Computed values

We ran DFT (PBEsol) on TiNiAl<sub>4</sub> (Amm2) and found that its lattice parameter along the a axis is 3.820 Å, its lattice parameter b is 3.922 Å, its lattice constant c is 11.50 Å, its theoretical density is 4.134 g/cm³, its nearest-neighbor distance averaged over all atoms is 2.579 Å and its shortest bond length from Ti to its first coordination sphere is 2.716 Å.
When HfSnSe<sub>4</sub> (Imma) (lattice fixed to that of HfSnS<sub>4</sub>) is calculated with PET-OMAD-S (machine-learned potential), the lowest ω<sub>opt</sub>(Γ) (< 0 if imaginary) is 26.88 cm⁻¹.
When ZrVSiN (R3m) is calculated with MACE-MPA-0 (machine-learned potential), the K<sub>0</sub> is 124 GPa.
We ran optB88-vdW on TaReS<sub>3</sub>Te (P3m1) and found that its ΔH<sub>f</sub> is -0.60 eV atom⁻¹.
We ran DFT (PBE) on TiCo<sub>2</sub>Al (P4/mmm) (biaxially strained by +1% in the (001) plane) and found that its total magnetic moment per atom is 0.24 Bohr magnetons per atom. In experiments on unstrained TiCo2Al (Fm-3m), the saturation moment per atom is 0.1875 μB (5 K, SQUID magnetometry).
When ScGaAl<sub>2</sub>N<sub>4</sub> (Cm) is calculated with DFT (PBE), the lowest ω<sub>opt</sub>(Γ) (< 0 if imaginary) is 172.7 cm⁻¹, the relative permittivity ε<sub>r</sub> (electronic contribution, averaged over directions) is 5.567 and the directionally averaged long-wavelength refractive index is 2.360.
We ran DFT-LDA on In<sub>2</sub>SeS (R3m) and found that its computed E<sub>gap</sub> is 0.38 eV.
We ran AM05 on BC8 Ge and found that its electronic DOS in a window of about ±0.2 eV centered on the Fermi energy is 0.195 states/eV per atom.
When a free-standing 2D crystal of Nb<sub>2</sub>CO<sub>2</sub> is calculated with DFT (PBE), the electronic DOS in a window of about ±0.2 eV centered on the Fermi energy is 0.205 states/eV per atom.
We ran PBE+U on orthorhombic Tl2FeGaF7 (Imma, #74) and found that its largest local magnetic moment (spin contribution) is 3.780 μB.
We ran DFT (PBEsol) on MgZn<sub>3</sub>F<sub>8</sub> (Immm) and found that its atomic volume is 11.5 Å³ per atom.
We ran DFT (PBE) on RbLaSi<sub>2</sub>O<sub>6</sub> (P4/mmm) and found that its m<sub>e</sub>* is 0.32 m_0.